According to HSE06, an ultrathin sheet of lithium bromide (LiBr) has an electron affinity χ of 1.65 eV. According to rev-vdW-DF2, MgSnO₂ in P4mm has an average electron effective mass of 0.64 mₑ. At the r²SCAN level, ordered Pd₂Ge₀.₅Si₀.₅ in P6̄m2 (remark: doubtful: it includes the strain energy of another functional's geometry) shows a heat of formation of -0.42 eV per atom. At the PBE level, Fe₆Co₆PtNi in P4mm shows a mean atomic volume of 11.8 Å^3/atom. At the SevenNet-l3i5 (machine-learned potential) level, Cs2HgGeBr6 in P4/mmm (-1% biaxial strain in the (001) plane) shows an energy relative to the unstrained structure of 1.054 meV/atom and an average in-plane normal stress (+ tensile, − compressive) of -0.474 GPa. At the PBEsol level, LiAgP₂Se₆ in C2 shows a density of 4.809 g/cm^3, a mean nearest-neighbor separation of 2.317 angstrom, an a-axis length of 11.22 angstrom, a b lattice parameter of 7.127 angstrom, a unit-cell parameter c of 6.637 angstrom and a conventional unit-cell parameter β of 122.2 deg. According to PBEsol, In₃ScO₆ in R32 has a density of 6.504 g/cm^3, a mean nearest-neighbor separation of 2.098 angstrom, an a-axis length of 5.447 angstrom and a unit-cell parameter c of 28.94 angstrom. According to r²SCAN, Cs₄V₂O₅ in C2/c has a largest single-site spin moment (m_max) of 1.660 μB. At the PBE+U+D3(BJ)-ATM level, ordered Mg₀.₅Zn₀.₅O in R3̄m (-0.75% axial strain in the [0001] direction) shows a wavenumber of the lowest-lying optical phonon at the Brillouin zone centre (negative if imaginary) of 168.4 cm-1 and an orientationally averaged electronic relative permittivity ε_r,∞ of 4.017. At the PBE level, CdHgCa2S4 in P3m1 shows a wavenumber of the lowest-lying optical phonon at the Brillouin zone centre (negative if imaginary) of 17.69 cm-1. According to PBE, V₃Ag₄Si₆ in I4/mmm has a heat of formation of 0.11 eV per atom. At the mBJ level, super-tetragonal BFO shows an average electron effective mass of 2.45 mₑ. According to HSE06@PBE, alpha-PbO2-type SnO2 in Pbcn (-2% biaxial strain in the (010) plane) has a calculated band gap E_g of 3.24 eV. Measurements on SnO2 (Pbcn) find a band gap of 3.74 eV (film, optical transmission). According to GFN1-xTB (tight binding), an ultrathin sheet of WSSe has an average electron effective mass of 0.43 mₑ. At the PBEsol level, BeAu₂ in I4/mmm shows a mean atomic volume of 14.0 Å^3/atom. According to r²SCAN+D4, In2Te5 in I4/m has a wavenumber of the lowest-lying optical phonon at the Brillouin zone centre (negative if imaginary) of 45.68 cm-1, an orientationally averaged electronic relative permittivity ε_r,∞ of 12.04 and a n_∞ (orientational average) of 3.469. According to r²SCAN, MoRh₉ in P6̄m2 has a density of states N(E) averaged over approximately E_F ± 0.2 eV of 1.410 states/eV per atom. According to r²SCAN, lead hafnate (PbHfO₃) in Amm2 ((100) biaxial strain, ε = -1.2%) has an average electron effective mass of 0.33 mₑ. According to PET-OMat-S (machine-learned potential), zinc-blende BP in F-43m (-1% uniaxial strain along [111]) has a mean atomic volume of 11.6 Å^3/atom. In experiments on unstrained BP (F-43m), the volume is 11.68 Å³/atom (diffraction). According to SevenNet-0 (machine-learned potential), Sr₂Pd₂In in C2/c (+4.5% biaxial strain parallel to (100), zero out-of-plane strain) has an energy relative to the unstrained structure of 31.32 meV/atom and an average in-plane normal stress (+ tensile, − compressive) of 3.897 GPa. At the PET-OMat-S+D3(BJ) (machine-learned potential) level, Al₂NP in R3m shows a mean atomic volume of 14.8 Å^3/atom. At the mBJ level, LiBiTi2O6 in P4/mmm (remark: doubtful) shows a hole effective mass (harmonic mean over directions) of 1.671 mₑ. According to revPBE, Mg₂CdZn₃O₆ in Cm has an average electron effective mass of 0.22 mₑ. At the B3LYP level, AlN in Fm-3m shows a calculated minimum direct band gap of 7.638 eV. When AlN (F-43m) is measured, the smallest direct gap is 5.93 eV (film, spectroscopic ellipsometry). At the PW91 level, NaCl-type lithium hydride ((001) biaxial strain, ε = -2%) shows a calculated minimum direct band gap of 3.049 eV. According to rev-vdW-DF2, lanthanum aluminum germanide (LaAlGe) in I4₁md has a density of states N(E) averaged over approximately E_F ± 0.2 eV of 0.191 states/eV per atom. At the PBEsol level, WMo₂ in P3̄m1 (+3% axial strain in the [0001] direction) shows an a-axis length of 4.400 angstrom, a unit-cell parameter c of 2.800 angstrom, a density of 13.29 g/cm^3, a mean nearest-neighbor separation of 2.705 angstrom, a shortest W–neighbor distance in the first coordination shell of 2.707 angstrom and a d_max from W to its first coordination shell of 2.800 angstrom. According to PBEsol, PtCoOSe in R3m ((0001) biaxial strain, ε = +1.6%) has a mean Fermi velocity ⟨v_F⟩ of 3.340 10⁵ m/s, an energy relative to the unstrained structure of 4.037 meV/atom and an average in-plane normal stress (+ tensile, − compressive) of 3.418 GPa. According to PBE, La₅YO₉ in R3 ((0001) biaxial strain, ε = +2.4%) has an a-axis length of 6.910 angstrom, a unit-cell parameter c of 17.88 angstrom, a density of 6.248 g/cm^3, a mean nearest-neighbor separation of 2.392 angstrom, a shortest La–neighbor distance in the first coordination shell of 2.350 angstrom and a d_max from La to its first coordination shell of 2.801 angstrom. According to MACE-MPA-0+D3(BJ) (machine-learned potential), GaAlNP in P3m1 (-2% axial strain in the [112̄0] direction) has a mean atomic volume of 15.2 Å^3/atom. At the PBE level, In2GaP3 in P3m1 shows a calculated minimum direct band gap of 0.598 eV. According to PBEsol, Cu2ZnSnS4 in I-4 (+1.6% biaxial strain in the (001) plane, other dimensions held) has a mean nearest-neighbor separation of 2.332 angstrom, a shortest Cu–neighbor distance in the first coordination shell of 2.306 angstrom and a d_max from Cu to its first coordination shell of 2.309 angstrom.